Computed values

| Crystal | Symmetry | Case | Theory | Remark | Result | observed |
|---|---|---|---|---|---|---|
| Hf2O10Zr3 | R-3m | - | SevenNet-l3i5+D3(BJ) (machine-learned potential) | - | bulk modulus B 243 GPa | - |
| AlAs3Mn2 | P-6m2 | at 9 GPa | GGA-PBE | - | DOS within ~0.2 eV of E_F 0.640 states/eV per atom; maximum spin magnetic moment on a single atom 0.000 μ_B | - |
| MoS4W | P-6m2 | (0001) biaxial strain, ε = +2.25% | optB88-vdW | - | calculated band-gap energy 0.48 eV | unstrained MoS4W (alloy, P63/mmc): band gap 1.4 eV (photoluminescence at ambient conditions) |
| BrCl5Cs2InY | I4mm | - | PET-OMat-S (machine-learned potential) | - | E_form -2.05 eV atom⁻¹ | - |
| N5Sc4Y | I4/mmm | -1% uniaxial strain parallel to [001] | PET-OMat-S (machine-learned potential) | - | strain energy E_s 1.315 meV/atom; uniaxial stress (tension positive) -3.456 GPa | - |
| S7SeSn2V2 | P3m1 | - | r²SCAN | - | magnetization M 0.18 μB/atom | - |
| Ag2Cu4GaSn | Amm2 | - | GGA-PBEsol | - | DOS within ~0.2 eV of E_F 0.262 states/eV per atom | - |
| CGe | Cm | - | PET-OMat-S (machine-learned potential) | - | cell volume per atom 12.4 Å³/atom | - |
| NbO2 | I41/amd | -1% biaxial strain in the (110) plane | r²SCAN | - | strain along the (110) plane normal 0.779 % | - |
| ferruccite (BF4Na) | Cmcm | (001) biaxial strain, ε = -1% | GGA-PBE | - | strain energy E_s 0.967 meV/atom; average in-plane stress (tensile positive) -0.578 GPa | - |
| LaNaO6Zr2 | I-42m | - | GGA-PBE | - | density ρ 5.301 g/cm³; mean distance to the closest neighbouring atom 2.195 Å; length of lattice vector a 5.735 Å; unit-cell edge length c 8.389 Å; min. NN distance for Zr 2.097 Å | - |
| CoFe2Ni | P-6m2 | - | GGA-PBEsol | - | length of lattice vector a 2.454 Å; density ρ 9.004 g/cm³; mean distance to the closest neighbouring atom 2.454 Å | - |
| As2Ga3Sb | F222 | Imm2 atomic arrangement | GGA-PBEsol | - | relative energy vs. I-4m2 ordering -0.002 meV/atom | - |
| AlGa5N6 | P3m1 | - | LDA | - | density ρ 5.839 g/cm³; mean distance to the closest neighbouring atom 1.912 Å; length of lattice vector a 3.139 Å; unit-cell edge length c 15.32 Å; mean distance between the aluminum site and the 4 closest atoms 1.894 Å | - |
| IrNa4O4 | I4/m | - | GGA-PBEsol | - | length of lattice vector a 7.090 Å; unit-cell edge length c 4.697 Å; density ρ 4.897 g/cm³; mean distance to the closest neighbouring atom 2.084 Å; minimum first-shell coordination distance d_min of Na 2.295 Å; longest center-to-vertex distance in the Na coordination polyhedron 2.495 Å | a = 7.184, c = 4.725 Å (tetragonal, 300 K, powder XRD) |
| HfTiB4 | P6/mmm | +1.2% uniaxial strain along [0001] | LAK | - | DOS within ~0.2 eV of E_F 0.115 states/eV per atom; strain energy E_s 1.874 meV/atom; uniaxial stress (tension positive) 5.065 GPa | - |
| Ti3HfCN3 | R3m | - | LAK | doubtful: it includes the strain energy of another functional's geometry | E_form -1.61 eV atom⁻¹ | - |
| Nb3P4Ta | C2 | +2.25% uniaxial strain parallel to [100] | mBJ | - | calculated band-gap energy 0.00 eV | - |
| KLiPdBr4 | Pmmm | - | PET-MAD-S 1.6 (machine-learned potential) | - | lowest zone-centre optic mode frequency (negative when imaginary) -154.3 cm⁻¹ | - |
| Cr2N3W | P-6m2 | - | rSCAN | - | DOS within ~0.2 eV of E_F 0.701 states/eV per atom | - |
| cubic NZr | - | - | GGA-PBEsol | without LO-TO splitting | top zone-centre optical mode 503 cm⁻¹ | - |
| Fe3Ta | Fm-3m | - | WC | - | DOS within ~0.2 eV of E_F 0.506 states/eV per atom; Fermi-surface average of v_F 3.315 10⁵ m/s; near-E_F spin polarization 10.13 %; G_Hill 86.68 GPa; E_VRH 231.3 GPa; elastic stiffness constant C11 311.8 GPa | - |
| Pb2HfTiO6 | P4/mmm | - | GGA-PBEsol | - | cell volume per atom 12.9 Å³/atom | - |
| Pb2STe | P4/mmm | - | GGA-PBE | - | G_Hill 25.78 GPa; E_VRH 64.63 GPa; elastic stiffness constant C11 77.60 GPa; elastic stiffness constant C12 43.90 GPa; elastic stiffness constant C13 9.82 GPa | - |
| Au7Pd | Cmmm | -3% uniaxial strain parallel to [100] | GGA-PBEsol | - | DOS within ~0.2 eV of E_F 0.326 states/eV per atom; uniaxial stress (tension positive) -3.574 GPa | - |
| CNb2Si | Pmc2_1 | - | PET-OMAD-S (machine-learned potential) | - | G_Hill 83.92 GPa; E_VRH 215.1 GPa; VRH Poisson's ratio 0.281; v_L (polycrystal) 6.360 km s⁻¹; transverse elastic wave velocity in the polycrystal 3.509 km s⁻¹; elastic Debye temperature θ_D 485.8 K | - |
| PtNiS2 | Pmmm | -1.5% biaxial strain in the (001) plane | SevenNet-l3i5 (machine-learned potential) | - | strain energy E_s 2.989 meV/atom; average in-plane stress (tensile positive) -1.828 GPa | - |
| AuPb4 | Ccce | +3% shear strain between [100] and [001] | PET-MAD-S 1.6 (machine-learned potential) | - | strain energy E_s 1.251 meV/atom; shear stress 0.456 GPa | - |
| AlC4SiV6 | P-6m2 | - | PW91 | - | DOS within ~0.4 eV of E_F 0.557 states/eV per atom | - |
| hexagonal Rb3Sb | P6_3/mmc | -1.5% uniaxial strain parallel to [1-100] | GGA-PBEsol | - | cell volume per atom 47.3 Å³/atom | - |
| Hf3TiO8 | P-4m2 | on the lattice of Hf3ZrO8 | r²SCAN | - | effective mass of electrons 1.42 m₀ | - |
| Al2SSe | P-6m2 | (0001) biaxial strain, ε = +2.25% | HSE06@PBE | - | calculated band-gap energy 1.84 eV | - |